Calculated properties

HSE predicts that the (112̄0) surface of 9R-zinc sulfide (3.8 Å film) has a computed smallest direct gap of 4.232 eV. Experiment gives bulk ZnS (β, F-43m) a band gap of 3.6 eV (0 K).
PBE+D3(BJ) predicts that beryllium (P6₃/mmc) has a computed band gap of 0.00 eV. When it is measured, the band gap is 0 eV (a metal, no gap).
r²SCAN predicts that Mg₃SSe₂ (P3̄m1) has a volume of 19.4 Å³ per atom.
GGA-PBE predicts that a sheet of TiPtS3Te (remark: doubtful) has a work function of 4.47 eV.